DFT results

HSE gives monoclinic Ga2S3 (Cc) a calculated electronic band gap of 3.08 eV. Measurements on Ga2S3 (Cc) find a band gap of 3.2 eV.

HSE gives PbSe (Cmcm) a calculated electronic band gap of 1.33 eV. Experiment gives PbSe (Fm-3m) a band gap of 0.26 eV (295 K, optical absorption edge).

HSE gives tetragonal NiAsO4 (I41md, No. 109) a calculated electronic band gap of 1.30 eV.

HSE gives monoclinic W2InLiO8 (C2/c, No. 15) a calculated electronic band gap of 4.62 eV.

r2SCAN+D4 predicts that YBiTe3 (P21/m) has a calculated electronic band gap of 1.27 eV.

r2SCAN+rVV10 predicts that orthorhombic In5Te3 (Cmcm, No. 63) has a calculated electronic band gap of 0.00 eV.

r²SCAN predicts that Mg5Au2Cd4 (Pbam) has a calculated electronic band gap of 0.00 eV.

HSE gives WCoSi (Pnma) a calculated electronic band gap of 0.00 eV.

DD-r2SCANH with spin-orbit coupling predicts that RbLaW2O8 (C2/m) has a calculated electronic band gap of 6.26 eV.

HSE predicts that monoclinic ZnCu2SiSeS3 (Cm, No. 8) has a calculated electronic band gap of 2.27 eV.

DD-r2SCANH with spin-orbit coupling gives orthorhombic ScSbS3 (Pnma, No. 62) a calculated electronic band gap of 2.25 eV.

HSE gives tetragonal GaSb (I4/mmm, No. 139) a calculated electronic band gap of 0.00 eV. Measurements on GaSb (F-43m) find a band gap of 0.8 eV (80 K, optical absorption edge).

DD-RSH-CAM with spin-orbit coupling predicts that tetragonal HfOS (P4/nmm, No. 129) has a calculated electronic band gap of 1.89 eV.

HSE predicts that tetragonal CrGaNiO4 (P4122, No. 91) has a calculated electronic band gap of 4.47 eV.

r²SCAN gives monoclinic Tl2Zr4S (C2/m, No. 12) a calculated electronic band gap of 0.00 eV.

HSE gives tetragonal HgAc2S4 (I-42d, No. 122) a calculated electronic band gap of 2.40 eV.

HSE gives tetragonal MgRb2I4 (I4/mmm, No. 139) a calculated electronic band gap of 3.55 eV.

HSE gives Ba8Ag7PbTe8F8 (I-4m2) a calculated electronic band gap of 0.00 eV.

r²SCAN predicts that YNi6Ge4 (R-3m) has a calculated electronic band gap of 0.00 eV.

r²SCAN gives monoclinic K2Te2O5 (C2/c, No. 15) a calculated electronic band gap of 2.84 eV.

HSE gives monoclinic W2SnO8 (P2/c, No. 13) a calculated electronic band gap of 4.35 eV.

DD-RSH-CAM with spin-orbit coupling gives monoclinic Zn2CaSe3 (Cc, No. 9) a calculated electronic band gap of 3.38 eV.

HSE predicts that orthorhombic Er2SrO4 (Pnma, No. 62) (remark: 4f levels left out) has a calculated electronic band gap of 5.35 eV.

G0W0 with spin-orbit coupling gives Pb2WO5 (C2/m) a calculated electronic band gap of 4.44 eV. When Pb2WO5 (C2/m) is measured, the band gap is 3.9 eV (powder, UV/Vis reflectance absorption edge).

HSE gives orthorhombic NiRb2As2 (Cmcm, No. 63) a calculated electronic band gap of 1.55 eV.

r²SCAN predicts that orthorhombic Cu3Se2S (Cmcm, No. 63) has a calculated electronic band gap of 0.00 eV.

r2SCANh predicts that monoclinic Sn4CuSr23O32 (P2/m, No. 10) has a calculated electronic band gap of 2.04 eV.

G0W0 with spin-orbit coupling gives monoclinic Sn2K2S3 (P21/c, No. 14) a calculated electronic band gap of 2.92 eV.

r²SCAN predicts that monoclinic Ga3Cu3Te4Se2 (C2, No. 5) has a calculated electronic band gap of 0.61 eV.

HSE06 with spin-orbit coupling predicts that tetragonal Ca2Ge7O16 (P-4b2, No. 117) has a calculated electronic band gap of 5.05 eV. When it is measured, the optical gap is 5.5 eV (powder, diffuse reflectance).

HSE predicts that CaAl2Si2-type BaCd2As2 (P-3m1) has a calculated electronic band gap of 0.99 eV. As measured, it has a band gap of 0.73 eV (powder, photoluminescence).

r2SCAN+rVV10 gives rhombohedral Zr2PS2 (R-3m, No. 166) a calculated electronic band gap of 0.00 eV.